1. GdH6Rh (#166): GGA-PBEsol (remark: without LO-TO splitting) highest Γ-point phonon frequency 1979 cm-1
2. AlGa2In2P5 (#160): LDA formation enthalpy -0.35 eV/atom
3. NbO8ScSi2 (#119): GGA-PBEsol formation enthalpy -2.97 eV/atom
4. TiTa3N4 (P-6m2): HSE computed E_gap 0.00 eV
5. AgBrCl (#11): vdW-DF-C09 mean atomic volume 24.6 Å³/atom
6. ordered Mg0.5Cd0.5Te (#160), -2% uniaxial strain parallel to [0001]: r²SCAN energy relative to the unstrained structure 2.202 meV per atom, σ (uniaxial, tension positive) -0.975 GPa
7. Sn2Ge2SSe3 (Pm): r2SCAN+rVV10 lattice parameter a 4.536 Å, b-axis lattice constant 3.918 Å, cell parameter along the c axis 11.17 Å, mass density 5.450 g/cm3, average nearest-neighbor distance ⟨dNN⟩ 2.608 Å, lattice angle β of the conventional cell 90.32 deg
8. Ga4GeSb2Se (#121): SevenNet-0 (machine-learned potential) mean atomic volume 27.3 Å³/atom
9. Mo2PtTi (#40): GGA-PBEsol formation enthalpy -0.38 eV/atom
10. TaTi3Si4 (Pm): r2SCAN+SOC formation enthalpy -0.73 eV/atom
11. CoGeSn (#216): PET-OMAD-S (machine-learned potential) polycrystalline P-wave velocity 4.482 km s⁻¹, speed of sound (shear waves, polycrystal) 2.142 km s⁻¹, elastic Debye temperature θD 280.1 K
12. AgCuSn4 (#123): HSE (remark: without LO-TO splitting) highest Γ-point phonon frequency 143 cm-1
13. MgCd3Zr4Zn4 (I4mm): AM05 near-Fermi-level density of states (DOS, window half-width ≈ 0.4 eV) 0.549 states/eV per atom
14. InAl3NSb3 (R3m): mBEEF mean atomic volume 24.4 Å³/atom
15. Br2Cl2GeIn2 (#71): rVV10 (remark: doubtful) directionally averaged hole effective mass (harmonic mean) 0.823 m_0
16. SbTeY2 (#123): HSE elastic stiffness constant C13 16.26 GPa, elastic stiffness constant C33 171.7 GPa, elastic stiffness constant C44 24.59 GPa, Hill-averaged Poisson ratio 0.254, polycrystalline P-wave velocity 4.421 km s⁻¹, speed of sound (shear waves, polycrystal) 2.541 km s⁻¹
17. Mg3MnSe2Te2 (#160): LDA+U (remark: not the ground state) mean atomic volume 28.6 Å³/atom
18. LaAg4 (I4/mmm): HSE formation enthalpy -0.19 eV/atom
19. Al2B2AsBi3 (C2): GGA-PBEsol shear modulus (VRH average) 39.38 GPa, polycrystalline Young's modulus (Hill) 98.54 GPa, Hill-averaged Poisson ratio 0.251, polycrystalline P-wave velocity 4.145 km s⁻¹, speed of sound (shear waves, polycrystal) 2.390 km s⁻¹, elastic Debye temperature θD 276.2 K
20. IrRh3 (#47): r²SCAN lattice parameter a 2.693 Å, b-axis lattice constant 3.812 Å, cell parameter along the c axis 5.388 Å, mass density 15.04 g/cm3, average nearest-neighbor distance ⟨dNN⟩ 2.684 Å
21. lead sulfide (PbS) (#11): PET-OMAD-S (machine-learned potential) (remark: without LO-TO splitting) highest Γ-point phonon frequency 240 cm-1; vs experimental value: PbS (Fm-3m): highest zone-centre phonon = 65 cm⁻¹ (at 300 K)
22. LT-zirconium molybdate, +1% uniaxial strain parallel to [001]: PET-MAD-S 1.6 (machine-learned potential) mean atomic volume 18.1 Å³/atom; vs experimental value: unstrained ZrMo2O8 (Pmn21): volume = 17.87 Å³/atom (diffraction)
23. CCa2Cl2N2 (#12): GGA-PBEsol wavenumber of the lowest-lying optical phonon at the Brillouin zone centre (negative if imaginary) 119.3 cm-1, average ε∞ 3.409, average κL at 300 K 4.076 W m⁻¹ K⁻¹, average κL at 300 K (isotopically pure) 4.137 W m⁻¹ K⁻¹, direction-averaged n(0) 1.847
24. ordered AlAs0.25Sb0.75 (#160), at the lattice parameters of Ga4AsSb3: r²SCAN wavenumber of the lowest-lying optical phonon at the Brillouin zone centre (negative if imaginary) 45.72 cm-1